Calculated properties

We ran PET-OMat-S (machine-learned potential) on HfW2TiO8 (space group P2/m) (-1.2% biaxial strain in the (001) plane) (remark: doubtful: it relaxed to a cell whose proportions differ from the given one's by over 8%) and found that its volume is 12.0 Å³ per atom.
We ran GGA-PBEsol on Zn2Sn3O8 (space group P6_3mc) (-3% biaxial strain in the (0001) plane) (remark: doubtful) and found that its hole mass (harmonic mean over directions) is 3.324 m_e.
In experiments on C (diamond, Fd-3m), the bulk modulus is 442 GPa. When 4H diamond (C) is calculated with CHGNet 0.3.0 (machine-learned potential), the bulk modulus is 341 GPa.
We ran MACE-MPA-0 (machine-learned potential) on Co2NiSi6 (space group I4/mmm) (-2% uniaxial strain along [100]) and found that its energy relative to the unstrained cell is 3.096 meV/atom and its uniaxial stress, positive in tension is -3.708 GPa.
When HfPtSi (space group F-43m) (+2% biaxial strain in the (110) plane) is calculated with MS2, the energy relative to the unstrained cell is 12.63 meV/atom and the mean in-plane stress, positive in tension is 5.428 GPa.
Experiment gives unstrained LaCu2 (P6/mmm) a = 4.346, c = 3.807 Å (diffraction). When LaCu2 (space group P6/mmm) (-0.5% biaxial strain in the (11-20) plane) is calculated with GGA-PBEsol, the lattice constant a is 4.268 Å, the lattice constant c is 3.723 Å, the density is 7.480 g/cm³, the mean distance to the nearest neighbour is 2.670 Å, the shortest distance from La to its first shell of neighbours is 3.081 Å and the longest distance from La to its first shell of neighbours is 3.100 Å.
When cubic ZrO2 is calculated with GGA-PBE, the lowest optical phonon at the zone centre (negative if imaginary) is 218.8 cm⁻¹.
We ran GGA-PBEsol on CoAgSi2 (space group Pmc21) (-2% biaxial strain in the (100) plane) and found that its lattice constant a is 3.450 Å, its lattice constant b is 5.971 Å, its lattice constant c is 5.268 Å, its density is 6.824 g/cm³, its mean distance to the nearest neighbour is 2.305 Å and its shortest distance from Co to its first shell of neighbours is 2.233 Å.
We ran GGA-PBE on HfZrSi2 (space group Cmmm) and found that its density is 7.538 g/cm³, its mean distance to the nearest neighbour is 2.726 Å, its lattice constant a is 3.911 Å, its lattice constant b is 4.811 Å, its lattice constant c is 7.632 Å and its mean distance from the Zr site to its 12 nearest neighbours is 2.975 Å.
We ran SevenNet-l3i5 (machine-learned potential) on α′-Ag3In (space group Pm-3m) (+1% biaxial strain in the (110) plane) and found that its energy relative to the unstrained cell is 0.538 meV/atom and its mean in-plane stress, positive in tension is 0.469 GPa.
When ordered Ge0.25Si0.75O2 (space group C2) (-0.8% biaxial strain in the (001) plane) is calculated with rigid-ion Morse (force field), the volume is 14.2 Å³ per atom.
In the lab, MnS2 (pyrite, Pa-3) shows an ordered moment of 5 μB (for Mn). We ran GGA-PBE on MnS2 (space group Fd-3m) and found that its density of states within about 0.4 eV of the Fermi level is 0.351 states/eV per atom, its spin polarisation near the Fermi level is -12.45 % and its largest spin moment on one atom is 2.754 μB.
When Ba3ZnP2S (space group P4/mmm) (at 0.5 GPa) is calculated with r²SCAN, the calculated smallest direct gap is 1.029 eV.
Experiment gives Mg0.5Zn0.5O (alloy, P63mc) a band gap of 4.5 eV (film). We ran GGA-PBEsol on ordered Mg0.5Zn0.5O (space group P3m1) (+2% uniaxial strain along [0001], other dimensions held) and found that its calculated band gap is 1.47 eV.
Experimentally, TaN (P-6m2) has a bulk modulus of 369 GPa (powder, synchrotron XRD in a diamond anvil cell to 41 GPa). We ran PET-OMAD-S (machine-learned potential) on TaN (space group P-6m2) (on the lattice of WN) and found that its bulk modulus is 397 GPa.
When ScGaGeSiO7 (space group P1) (-3% biaxial strain in the (001) plane, other dimensions held) is calculated with HSE, the calculated smallest direct gap is 6.229 eV.
In experiments on MoSSe (P3m1), the optical gap is 1.78 eV (film, 1 layer, 0 K, photoluminescence of the neutral exciton). When MoSSe (space group P-6m2) (P-6m2 order with 5% unlike pairs) is calculated with PW91, the calculated band gap is 0.40 eV.
We ran GGA-PBE on CuScF4 (space group R-3m) and found that its volume is 12.3 Å³ per atom.
When ZrTiN2 (space group R-3m) (+2% biaxial strain in the (0001) plane, other dimensions held) is calculated with DFT-LDA, the mean distance to the nearest neighbour is 2.189 Å, the shortest distance from Ti to its first shell of neighbours is 2.166 Å and the longest distance from Ti to its first shell of neighbours is 2.166 Å.
We ran GGA-PBE on InBN2 (space group P-6m2) and found that its lowest optical phonon at the zone centre (negative if imaginary) is -668.4 cm⁻¹.
When ordered In0.5Al0.5N (space group P3m1) is calculated with PW91, the volume is 13.5 Å³ per atom.
When CrFeO3 (space group R3c) (+2% biaxial strain in the (0001) plane) is calculated with GGA-PBE (remark: doubtful), the energy relative to the unstrained cell is 7.832 meV/atom.
When HgZnSTe (space group P-4m2) is calculated with MACE-MPA-0 (machine-learned potential), the bulk modulus is 44 GPa.
When RuIr2NbO8 (space group Cmm2) (+1% biaxial strain in the (001) plane) is calculated with optB88-vdW, the calculated band gap is 0.00 eV.